Computed values

- Ti3CoPd2Ge3 (Amm2), +2% uniaxial strain along [001]: optB88-vdW density of states within about 0.2 eV of the Fermi level 0.760 states/eV per atom, energy relative to the unstrained cell 1.930 meV/atom, uniaxial stress, positive in tension 2.188 GPa
- tetragonal Ni2SrAs2 (P4/nmm): DFT-PBEsol formation energy -0.7 eV per atom
- orthorhombic Al5P4As (Imm2), [100] axis strained uniaxially by -1%: GFN1-xTB (tight binding) energy relative to the unstrained cell 0.666 meV/atom, uniaxial stress, positive in tension -1.008 GPa
- NbTi3O8 (C2/m), +1.2% biaxial strain in the (001) plane: DFT-PBEsol energy relative to the unstrained cell 2.904 meV/atom, mean in-plane stress, positive in tension 3.598 GPa
- hexagonal Mo2SSeTe2 (P-6m2), P-6m2 ordering, 0% unlike pairs: DFT (LDA) energy relative to the P3m1 order 2.799 meV/atom
- Sb3InSe2Te4, 2D sheet, uniaxial strain of +1.5% in the sheet plane, transverse to the shortest primitive vector: PET-OMat-S (machine-learned potential) energy relative to the unstrained cell 1.181 meV/atom, uniaxial stress, positive in tension 0.781 N/m
- α-CsSnI3 (Pm-3m), +2% uniaxial strain along [001]: DFT-PBEsol (remark: doubtful: the gap is so narrow that the bands may be crossed or inverted) calculated band gap 0.1 eV
- tetragonal TiHfSr2O6 (I4/m), (001)-plane biaxial strain: +2.25%, cell clamped out of plane: DFT-PBE mean distance to the nearest neighbour 2.152 Å, shortest distance from Ti to its first shell of neighbours 1.978 Å, longest distance from Ti to its first shell of neighbours 2.023 Å
- rhombohedral NbTaLi2Se6 (R3): SevenNet-0 (machine-learned potential) elastic constant C44 0.71 GPa, Poisson's ratio (Hill average) 0.411
- cubic AgNb (Pm-3m): DFT-PBE density of states within about 0.2 eV of the Fermi level 0.870 states/eV per atom, mean Fermi velocity 3.482 10⁵ m/s
- trigonal SnSi4C5 (P3m1), (0001) in-plane biaxial strain of +0.8%: GFN1-xTB (tight binding) energy relative to the unstrained cell 2.272 meV/atom, mean in-plane stress, positive in tension 3.850 GPa
- monoclinic AlGaIn4P6 (Cm), [100] axis strained uniaxially by -3%: DFT-PBE (remark: doubtful: the cell isn't fully relaxed) hole mass (harmonic mean over directions) 0.191 m_e, energy relative to the unstrained cell 4.556 meV/atom, uniaxial stress, positive in tension -1.947 GPa
- Zn6SSe3Te2 (P3m1): DFT-PBEsol volume 24 Å³ per atom
- B2 cobalt monoaluminide: DFT-PBEsol volume 11 Å³ per atom
- rhombohedral Cu2RhPt (R3m): DFT-PBEsol volume 13 Å³ per atom
- omega-titanium, [11-20] axis strained uniaxially by +1%: spline MEAM (force field) volume 17 Å³ per atom [measured: unstrained Ti (P63/mmc): volume = 17.66 Å³/atom (diffraction)]
- rhombohedral Ga2YLaO6 (R32): DFT (LDA) calculated smallest direct gap 3.447 eV
- tetragonal Ga5N4As (I-4m2): DFT-PBE density of states within about 0.2 eV of the Fermi level 0.094 states/eV per atom
- ScGe2SbS5, sheet, +1.5% biaxial strain in its plane: DFT-PBE mean distance to the nearest neighbour 2.661 Å, height between the outermost atoms 12.31 Å, shortest distance from Sb to its first shell of neighbours 2.662 Å, longest distance from Sb to its first shell of neighbours 2.917 Å
- KLiMn3O6 (C2), at 12 GPa: PBE+U net magnetic moment 0.3 μB per atom
- monoclinic AlGa5As6 (Cm), (001) in-plane biaxial strain of -0.75%: DFT-PBE lattice constant a 7.004 Å, lattice constant b 12.13 Å, lattice constant c 7.073 Å, density 4.831 g/cm³, mean distance to the nearest neighbour 2.480 Å, shortest distance from Al to its first shell of neighbours 2.471 Å
- monoclinic Nb4TiZrN6 (C2): rev-vdW-DF2 (remark: doubtful: it includes the strain energy of another functional's geometry) formation energy -1.4 eV per atom
- orthorhombic diantimony trioxide (Fdd2): revTPSS calculated band gap 3.6 eV [measured: Sb2O3 (senarmontite, Fd-3m): band gap = 4.2 eV]
- monoclinic Mo2Sn2N5F5 (Pm): RPBE (remark: doubtful: it includes the strain energy of another functional's geometry) formation energy -0.9 eV per atom